Computed values

Crystal  Symmetry  System  Theory  Remark  Result  expt.
ordered Mg0.5Cd0.5SiAs2  I-4  uniaxially strained by +2.4% along [110]  DFT (PBEsol)  without LO-TO splitting  highest optical phonon frequency at Γ 386 cm-1  -
Co9Ni2Ir  P-62m  -  DFT (PBEsol)  -  B0 248 GPa  -
VAu  P4/nmm  -  DFT (r2SCAN)  doubtful; without LO-TO splitting  highest optical phonon frequency at Γ 286 cm-1  -
Na2CdO2  I4/mmm  -  PET-OMat-S (machine-learned potential)  -  lowest q = 0 optical phonon frequency ν_opt (minus sign if imaginary) 107.5 cm-1; Tr(κL)/3 at room temperature 4.244 W/(m·K); phonon thermal conductivity perpendicular to the c-axis at room temperature 4.004 W/(m·K); c-axis lattice thermal conductivity at room temperature 4.725 W/(m·K); average lattice thermal conductivity of the isotopically pure crystal at room temperature 4.297 W/(m·K)  -
Cs2CdH4  I4/mmm  -  PET-MAD-S 1.6+D3(BJ) (machine-learned potential)  -  second-order elastic constant C44 6.26 GPa; Hill-averaged Poisson ratio 0.259; polycrystalline longitudinal sound velocity 2.750 km s⁻¹; transverse sound velocity vt of the polycrystalline aggregate 1.569 km s⁻¹; Debye characteristic temperature from elastic data 192.8 K  -
Y2CrN  R-3m  biaxial ε∥ = -1.5%, (0001) plane  DFT (r2SCAN)  -  lowest q = 0 optical phonon frequency ν_opt (minus sign if imaginary) 71.17 cm-1  -
MgLaAgIn  F-43m  -  DFT (LDA)  -  lowest q = 0 optical phonon frequency ν_opt (minus sign if imaginary) 78.12 cm-1  -
RbBrF6  R-3m  with the lattice vectors of KBrF6  hybrid DFT (HSE06)  -  average nearest-neighbor distance 1.995 Å; Rb-site bond length averaged over the 12 nearest neighbours 2.995 Å  -
ScPb2TaO6  Amm2  -  DFT (PBEsol)  without LO-TO splitting  highest optical phonon frequency at Γ 745 cm-1  ScPb2TaO6 (Fm-3m): highest zone-centre phonon 823 cm⁻¹ (single crystal, Raman scattering)
ordered Mg0.5Cd0.5Cu  Fm-3m  -  hybrid DFT (HSE06)  -  calculated band gap 0.00 eV  -
CdTa2O6  C2/m  -  DFT (PBEsol)  -  static dielectric constant κ 15.3  -
TiTa3  P4/mmm  -  DFT (r2SCAN)  -  in-plane ρλ product 5.073 10⁻¹⁶ Ω m²; bulk resistivity × MFP, c direction 4.018 10⁻¹⁶ Ω m²  -